Simulation summary

r2SCAN gives rhombohedral Na8Si7O18 (R-3m, #166) a formation enthalpy of -2.67 eV/atom. r2SCAN gives monoclinic Be2ZnCl6 (C2/c, #15) a formation enthalpy of -1.54 eV/atom. r2SCAN gives Mg2AgIn (Pmm2) a formation enthalpy of -0.15 eV/atom. In experiments on ZnY (Pm-3m), the formation enthalpy is -89.79 kJ/mol, or -0.4653 eV/atom (powder, 298 K, zinc vapour pressure by dew point). r2SCAN gives orthorhombic ZnY (Cmcm, #63) a formation enthalpy of -0.35 eV/atom. r2SCAN gives MgPdSn3 (C2/m) a formation enthalpy of -0.20 eV/atom. r2SCAN+U predicts that triclinic Sr2ZnNi2P4O16 (P1, #1) has a formation enthalpy of -2.37 eV/atom. r2SCAN predicts that tetragonal Ni2CaAs2 (I4/mmm, #139) has a formation enthalpy of -0.73 eV/atom. r2SCAN+rVV10 gives NaTlF2 (P4/nmm) a formation enthalpy of -2.37 eV/atom. r2SCAN+rVV10 gives orthorhombic BiPbK (Imm2, #44) a formation enthalpy of -0.36 eV/atom. r2SCAN+U predicts that trigonal NiSb2O6 (P321, #150) has a formation enthalpy of -1.56 eV/atom. r2SCAN+U gives CsAg2CeBr6 (R3) a formation enthalpy of -1.47 eV/atom. r2SCAN+rVV10 predicts that monoclinic RuCdRbCl6 (C2, #5) has a formation enthalpy of -1.34 eV/atom. r2SCAN+rVV10 predicts that monoclinic UNa2GeTe4 (P2/m, #10) has a formation enthalpy of -0.83 eV/atom. r2SCAN+rVV10 gives monoclinic LaTl2KBr6 (P21/c, #14) a formation enthalpy of -1.67 eV/atom. r2SCAN predicts that Rb3K2OsO6 (C2/m) has a formation enthalpy of -1.51 eV/atom. r2SCAN gives LiAg2GaF6 (P21/c) a formation enthalpy of -2.31 eV/atom. r2SCAN+U predicts that K2NaCo(NO2)6 (Fm-3) has a formation enthalpy of -0.85 eV/atom. r2SCAN predicts that hexagonal Ni16Zr3Tm5As12 (P-62m, #189) has a formation enthalpy of -0.88 eV/atom. r2SCAN gives monoclinic Sn2Co2YLaC (Cm, #8) a formation enthalpy of -0.45 eV/atom. r2SCAN gives Li2Tl2IrO6 (C2/m) a formation enthalpy of -1.16 eV/atom. r2SCAN+rVV10 gives orthorhombic USI3 (Imma, #74) a formation enthalpy of -0.99 eV/atom. r2SCAN+rVV10 predicts that triclinic C10H7ClN4 (P-1, #2) has a formation enthalpy of 0.07 eV/atom. r2SCAN+rVV10 gives Cs2CeUSe6 (Fm-3m) a formation enthalpy of -1.50 eV/atom. r2SCAN predicts that triclinic Tl2UO10P2 (P-1, #2) has a formation enthalpy of -2.26 eV/atom. r2SCAN+rVV10 gives tetragonal Bi3Ba4NaO (I4/mcm, #140) a formation enthalpy of -1.47 eV/atom. r2SCAN+rVV10 predicts that monoclinic C6H18N2O6P2 (P21/c, #14) has a formation enthalpy of -0.68 eV/atom. r2SCAN+rVV10 gives triclinic C9H18N2O2 (P-1, #2) a formation enthalpy of -0.32 eV/atom. r2SCAN gives AgBiZnF6 (P-31c) a formation enthalpy of -2.20 eV/atom. r2SCAN+rVV10 gives KScGe2Cl8 (P-1) a formation enthalpy of -1.67 eV/atom. r2SCAN gives rhombohedral RbIF2 (R-3m, #166) a formation enthalpy of -1.99 eV/atom. r2SCAN predicts that rhombohedral PtNi2Ge4 (R-3m, #166) has a formation enthalpy of -0.27 eV/atom. r2SCAN+rVV10 predicts that monoclinic C18H16O5 (Cc, #9) has a formation enthalpy of -0.25 eV/atom.